With DFT (LDA), we obtain for In4GaAlP6 [Pm] (+1.5% uniaxial strain along [100]) a theoretical bandgap energy of 0.6 eV.
Calculations on antifluorite lithium selenide with GW (G0W0@PBE) yield a theoretical bandgap energy of 4.5 eV.
With hybrid DFT (HSE06), we obtain for LiInSn2O6 [Pmm2] a theoretical bandgap energy of 2.4 eV.
Calculations on monoclinic Cs2Ge2Br3I3 [Cm] (-3.6% biaxial strain in the (001) plane) with DFT (PBEsol) (remark: doubtful: the gap is so narrow that the bands may be crossed or inverted) yield a theoretical bandgap energy of 0.1 eV.
Calculations on Cd2SeTe [R3m] with HSE06@PBE yield a theoretical bandgap energy of 0.9 eV.
Experiment gives SnO2 (P42/mnm) a band gap of 3.6 eV (300 K, optical). With HSE06@PBE, we obtain for rutile SnO2 [P42/mnm] a theoretical bandgap energy of 2.3 eV.
In experiments on GaP (F-43m), the band gap is 2.35 eV (sphalerite, 298 K). With GW (G0W0@LDA), we obtain for GaP (gallium(III) phosphide) a theoretical bandgap energy of 2.3 eV.
With DFT (PBEsol), we obtain for rhombohedral LiOsO3 (lithium osmate) [R-3c] (-0.75% biaxial strain in the (0001) plane) a theoretical bandgap energy of 0.0 eV.
Calculations on trigonal GaInCuLiO4 [P3m1] with HSEsol yield a theoretical bandgap energy of 1.4 eV.
When MoSSe (P3m1) is measured, the optical gap is 1.78 eV (film, 1 layer, 0 K, photoluminescence of the neutral exciton). With HSE06@PBE, we obtain for hexagonal MoSSe [P-6m2] (+6.75% shear strain between [11-20] and [1-100]) a theoretical bandgap energy of 1.2 eV.
Calculations on cubic InLiCs2F6 [Fm-3m] with HSE06@PBE yield a theoretical bandgap energy of 7.4 eV.
With GW (G0W0@PBEsol), we obtain for orthorhombic PdSr2O3 [Immm] a theoretical bandgap energy of 1.6 eV.